Computed values

r2SCAN run on YNi2Pb in P63/mmc finished: formation energy per atom = -0.3 eV per atom
PBEsol run on MgNb2Pt9 in P4/mmm finished: formation energy per atom = -0.7 eV per atom
evGW0@r2SCAN run on ordered SnSe0.5Te0.5, 2D sheet, isotropic in-plane strain of +2% finished: calculated smallest direct gap = 2.000 eV
PBEsol run on Ag12Ga3Au in Fmm2 finished: formation energy per atom = 0.0 eV per atom
r2SCAN run on AuAlSnSe4 in P1 (remark: doubtful: it includes the strain energy of another functional's geometry) finished: E − E(I-4 ordering) = 48.40 meV per atom
r2SCAN run on NaBa2Fe2N3 in C2/c finished: volume = 18 A^3/atom
rVV10 run on Ge3Cl8 in F-43c, external pressure of 4 GPa finished: hole eff. mass (directional harmonic avg.) = 5.611 m0
WC run on LaVSe4 in I4_1/a finished: volume = 26 A^3/atom
G0W0+BSE run on Sr3ZnO4 in Amm2 finished: spectral reflectance at 589 nm = 11.75 %, refractive index at a wavelength of 589 nm = 2.043
HSE06+D3 run on In2Al2STe3 in P3m1, +2% biaxial strain parallel to (0001) finished: volume = 32 A^3/atom
PET-OMat-S (machine-learned potential) run on U2OsC2 in I4/mmm, +2.4% biaxial strain in the (001) plane (remark: without LO-TO splitting) finished: highest-frequency Γ mode without LO–TO splitting = 622 cm-1
TPSS run on PbSi4C5 in Cm finished: calculated smallest direct gap = 1.046 eV
HSE06 run on Hf2Zr2C2SeS in P-6m2, P-6m2 ordering, 37% unlike pairs (remark: doubtful: it includes the strain energy of another functional's geometry) finished: E − E(P-6m2 order, 32% unlike pairs) = 1.164 meV per atom
HSE06 run on TaW6Al in R-3m (remark: without LO-TO splitting) finished: highest-frequency Γ mode without LO–TO splitting = 319 cm-1
PBEsol run on Pb7Se3Te4 in R-3m, +0.8% uniaxial strain along [0001] finished: volume = 31 A^3/atom
LDA run on HfZr3S3Se5 in Cm finished: calculated smallest direct gap = 0.439 eV
PBEsol+DMFT run on RuCu2O5 in I4mm finished: largest long-lived d-shell local moment in the paramagnetic state = 0.837 Bohr magnetons, largest instantaneous d-shell magnetic moment = 1.507 Bohr magnetons
r2SCAN run on Cu2ZnSiS4 (copper zinc silicon sulfide) in Pc, -0.5% strain applied along the [100] axis finished: volume = 18 A^3/atom; vs observed: unstrained Cu2ZnSiS4 (Pmn21): volume = 18.26 Å³/atom (296 K, diffraction)
r2SCAN run on Sc4ZrNi5 in P4/mmm finished: formation energy per atom = -0.5 eV per atom
HSE06 run on InGa3Al4N8 in P3m1, +1.5% strain applied along the [0001] axis finished: cell parameter a = 3.172 Å, unit-cell parameter c = 21.03 Å, mass density = 4.930 g/cm³, avg. NN distance rNN = 1.924 Å, shortest center-to-vertex distance in the Al coordination polyhedron = 1.881 Å, distance from Al to its farthest first-shell neighbor = 1.925 Å
TASK run on Fe5Si7 in I4mm, biaxially strained by -3% in the (001) plane, cell otherwise fixed finished: mean density of states in a window of roughly ±0.4 eV centred on EF = 0.528 states/eV per atom, spin polarization near the Fermi level = -57.49 %, max. atomic spin moment ms = 1.302 Bohr magnetons
r2SCAN run on Sr2LuNbO6 in C2/m finished: hole eff. mass (directional harmonic avg.) = 0.905 m0
optB88-vdW run on α-Ti in P63/mmc finished: mean density of states in a window of roughly ±0.2 eV centred on EF = 1.172 states/eV per atom, Fermi velocity averaged over the Fermi surface = 2.450 10⁵ m/s
EAM (force field) run on CoPt6Cu5 in Immm finished: volume = 13 A^3/atom